{"compound": "Y2PdGa", "space_group": "P4/mmm, No. 123", "system": "(110) surface plane, 9.9 Å thick layer", "method": "r2SCAN+SOC", "workfunction [eV]": 3.4}
{"compound": "Sc2CrSbO8", "space_group": "Cmmm, No. 65", "system": "Ca incorporated on the Sc sublattice (Ca_{Sc}), 1-in-8 replacement", "method": "r²SCAN", "energy of substitution [eV]": 4.2}
{"compound": "BiSeI", "space_group": "Pnma, No. 62", "system": "(010) surface plane, 8.5 Å thick layer", "method": "HSE06@PBE", "electron affinity [eV]": 3.7, "measured": "BiSeI (Pnma): electron affinity = 4.1 eV (film, UPS ionisation energy minus the measured optical gap)"}
{"compound": "AgCu7", "system": "(100)-cut slab, ~7 Å thick, outermost Ag replaced by Rh", "method": "mBEEF", "average DOS within approximately ±0.2 eV of the Fermi level [states/eV per atom]": 0.340}
{"compound": "La2WMoC3", "space_group": "Cm, No. 8", "system": "(010) surface plane, 8.5 Å thick layer", "method": "BEEF-vdW", "theoretical electronic band gap [eV]": 0.0}
{"compound": "Ti3MoGe8", "space_group": "Pm, No. 6", "method": "r²SCAN", "cell volume per atom [Å3/atom]": 17}
{"compound": "wurtzite InP", "space_group": "P63mc", "system": "Ni substituting for In, 1 in 18", "method": "PET-OMat-S (machine-learned potential)", "energy of substitution [eV]": 1.5}
{"compound": "Sc2Se3", "space_group": "Fddd, No. 70", "system": "(001) surface plane, 17.1 Å thick layer", "method": "HSE", "specific surface energy [J/m2]": 0.4}
{"compound": "ZrNbRu2", "space_group": "P4/mmm, No. 123", "system": "Ti incorporated on the Zr sublattice (Ti_{Zr}), 1-in-8 replacement", "method": "r²SCAN", "average DOS within approximately ±0.4 eV of the Fermi level [states/eV per atom]": 0.929}
{"compound": "Y2AuIn8", "space_group": "Cmmm, No. 65", "system": "neutral Y antisite on the In site (Y_{In}) (site 3 of 3), 33-atom supercell", "method": "DFT-LDA", "average DOS within approximately ±0.4 eV of the Fermi level [states/eV per atom]": 0.429}
{"compound": "Pb5Zn5Se8Te2", "space_group": "P1, No. 1", "system": "As incorporated on the Se sublattice (As_{Se}) (site 8 of 8), 1-in-16 replacement", "method": "PET-OMat-S (machine-learned potential)", "energy of substitution [eV]": 1.4}
{"compound": "Al5In2GaSb4As4", "space_group": "P1, No. 1", "method": "r²SCAN", "cell volume per atom [Å3/atom]": 28}
{"compound": "Pt2PdIn4", "space_group": "R-3m, No. 166", "system": "(10-11) surface plane, 3.6 Å thick layer", "method": "r²SCAN", "mean nearest-neighbour distance [Å]": 2.667, "slab thickness between the outermost nuclei [Å]": 1.883, "shortest interatomic distance [Å]": 2.652}
{"compound": "V3W3Mo", "space_group": "P-1, No. 2", "system": "Ti incorporated on the Mo sublattice (Ti_{Mo}), 1-in-4 replacement", "method": "GGA-PBEsol", "average DOS within approximately ±0.4 eV of the Fermi level [states/eV per atom]": 0.861}
{"compound": "MgCd3S2Se2", "space_group": "Amm2, No. 38", "method": "HSE", "theoretical maximum gap around the Fermi energy [eV]": 2.123, "theoretical HOMO-LUMO energy gap ΔEHL [eV]": 2.123}
{"compound": "Mg4MnPd5", "space_group": "P4/mmm", "method": "HSE", "remark": "not the ground state; doubtful: it includes the strain energy of another functional's geometry", "E_f [eV/atom]": -0.8}